First-principles data

| Crystal | Symmetry | System | Functional | Remark | Result | observed |
|---|---|---|---|---|---|---|
| trigonal InAlWO₆ | P-31c, no. 163 | - | r2SCAN+D3(BJ)-ATM | - | calculated E_g (direct) 3.318 eV | - |
| rhombohedral BaPd | R-3m, no. 166 | - | r2SCAN | without LO-TO splitting | highest-frequency Γ mode without LO–TO splitting 168 1/cm | - |
| cubic BaSrAgBi | F-43m, no. 216 | under 6 GPa | r2SCAN | - | atomic volume 30.3 Å³ per atom | - |
| D0c Pt₃Al | - | - | LAK | - | formation energy per atom -0.69 eV/atom | Pt3Al (P4/mbm): formation enthalpy -280 kJ/mol (quoted from the de Boer 1988 and Pretorius 1991 compilations) |
| tetragonal AgCuAl₂Te₄ | I-4, no. 82 | (100) in-plane biaxial strain of +3% | PBEsol | - | atomic volume 28.9 Å³ per atom | - |
| Sr2YScPt4Zn2 | C222 | - | HSE06 | - | formation energy per atom -0.95 eV/atom | - |
| YZr2N3 | I4/mmm | - | r2SCAN | - | bulk resistivity × MFP, c direction 14.68 10⁻¹⁶ Ω m² | - |
| CaCo2GeP | I4mm | - | MACE-MPA-0 (machine-learned potential) | - | C44 72.34 GPa; Poisson's ratio ν_H in the Hill approximation 0.249; longitudinal wave velocity of the polycrystalline aggregate 5.761 km/s; isotropic aggregate V_S 3.329 km/s; Debye temperature from elastic constants 442.5 K | - |
| MgPt5 | Cmmm | - | HSE06 | - | atomic volume 15.1 Å³ per atom | - |
| orthorhombic Na₃HF₂ | Immm, no. 71 | - | PBEsol | - | atomic volume 12.8 Å³ per atom | - |
| HfSnO4 | C2/c | - | r2SCAN | - | atomic volume 11.3 Å³ per atom | - |
| trigonal LaCu₂InO₄ | P-3m1, no. 164 | - | r2SCAN | - | calculated E_g (direct) 0.959 eV | - |
| Ca2LaTaO6 | R-3 | - | CAM-B3LYP | - | atomic volume 14.5 Å³ per atom | - |
| trigonal Y₂ZrN₃ | P-3m1, no. 164 | - | PBEsol | - | atomic volume 13.3 Å³ per atom | - |
| tetragonal YInAl₂N₄ | I-4, no. 82 | - | PET-OMAD-S+D3(BJ) (machine-learned potential) | - | bulk modulus K 160 GPa | - |
| Y2Sb | P4/nmm | - | HSE06 | - | bulk modulus K 65 GPa | - |
| tetragonal NaLi₂AgI₄ | I-42m, no. 121 | - | MACE-MPA-0 (machine-learned potential) | - | formation energy per atom -1.12 eV/atom | - |
| rhombohedral ordered Cd₀.₂₅Zn₀.₇₅O | R3m, no. 160 | with the lattice vectors of MgZn₃O₄ | PBEsol | doubtful: the gap is so narrow that the bands may be crossed or inverted | calculated E_g (direct) 0.083 eV | Cd0.25Zn0.75O (alloy, P63mc): band gap 2.46 eV (film, near-band-edge luminescence) |
| 3R-molybdenum diselenide | - | uniaxially strained by -3% along [11-20] | HSE06+D3 | - | calculated E_g (direct) 2.149 eV; strain energy per atom 11.55 meV atom⁻¹; uniaxial normal stress (compression negative) -6.232 GPa | unstrained MoSe2 (P63/mmc): smallest direct gap 1.54 eV (spectroscopic ellipsometry) |
| ZrIrZnIn | F-43m | - | r2SCAN | - | atomic volume 17.3 Å³ per atom | - |
| tetragonal Hg₂ZnSe₂Te | I-4m2, no. 119 | - | PBEsol | - | min. optical phonon freq. at Γ (imag. as negative) 18.03 1/cm | - |
| orthorhombic ZrNb₂Pd₃Zn₆ | Imm2, no. 44 | - | PET-MAD-S 1.6 (machine-learned potential) | - | formation energy per atom -0.30 eV/atom | - |
| cubic LaZn₄Pd | F-43m, no. 216 | - | TM | - | density of states within about 0.2 eV of the Fermi energy 0.614 states/eV per atom | - |
| rhombohedral Nb₃W₃AlSn | R3, no. 146 | - | PBEsol | - | bulk modulus K 218 GPa | - |